TiTa2NbC4 (space group R3m), +1% biaxial strain parallel to (0001) by rev-vdW-DF2 → N(E) within ~0.2 eV of EF 0.318 states/eV per atom
BaBrI (space group F-43m) by rVV10 → volume 44 Å3/atom
Ruddlesden–Popper Sr3Ti2O7 (space group I4/mmm), +2% biaxial strain in the (001) plane, other dimensions held by PET-OMAD-S (machine-learned potential) → strain-induced change in total energy 10.51 meV atom⁻¹, avg. in-plane stress (+ = tension) 6.234 GPa
La3Ta2N3O4 (space group I-4m2) by DFT-r2SCAN → lattice parameter a 4.043 angstrom, length of lattice vector c 20.75 angstrom, ρ 8.660 g cm⁻³, mean NN distance 2.174 angstrom, distance from oxygen to the closest atom in its first coordination shell 2.028 angstrom, longest O–neighbour distance in the first coordination sphere 2.325 angstrom
Ni12Al4C (space group P4/mmm) by DFT-PBE → lattice parameter a 3.670 angstrom, length of lattice vector c 14.01 angstrom
ZrTi3Si4 (space group Pmm2) by DFT-PBE → N(E) within ~0.2 eV of EF 0.482 states/eV per atom
VRu5Co4 (space group P4/mmm), on the lattice of VFe5Co4 by DFT-PBEsol → N(E) within ~0.2 eV of EF 1.301 states/eV per atom, spin polarization P close to the Fermi level -44.26 %, maximum atom-resolved spin moment 1.237 μB
SnSSe (space group P3m1), -1.6% biaxial strain parallel to (0001) by r2SCAN+rVV10 → calculated Eg^dir 1.014 eV
Mo (space group Im-3m) by DFT-PBEsol → volume 15 Å3/atom; vs measured: volume 15.57 Å³/atom (diffraction)
MgZn5Sb4 (space group P-42m) by DFT-PBE (remark: doubtful) → N(E) within ~0.2 eV of EF 0.217 states/eV per atom
W4C3 (space group R-3m), using the Nb4C3 cell parameters by DFT-PBEsol → mean NN distance 2.179 angstrom, average distance from the W site to its first coordination shell 2.204 angstrom
NbP (space group I41md), -1.5% [001] uniaxial strain by optB88-vdW (remark: without LO-TO splitting) → ω_max(Γ) 382 cm^-1; vs measured: unstrained NbP (non-centrosymmetric body-centred tetragonal (NbAs type), I41md): highest zone-centre phonon 389.2 cm⁻¹ (single crystal, 300 K, polarized micro-Raman)
MgCd7Se3Te5 (space group Cm), +1% [010] uniaxial strain by HSE06@PBE → calculated Eg^dir 1.305 eV
WReO6, sheet, +4.8% biaxial strain in its plane by PET-MAD-S 1.6 (machine-learned potential) (remark: without LO-TO splitting) → ω_max(Γ) 1066 cm^-1
BaSrHfGeO6 (space group F-43m) by DFT-PBE (remark: doubtful: it includes the strain energy of another functional's geometry) → formation energy -2.7 eV atom⁻¹
SrBi2O6 (space group P-31m) by DFT-PBEsol → lowest zone-center optical phonon frequency (negative if imaginary) 81.73 cm^-1, relative permittivity εr (electronic contribution, averaged over directions) 4.470, long-wavelength index of refraction (isotropic average) 2.114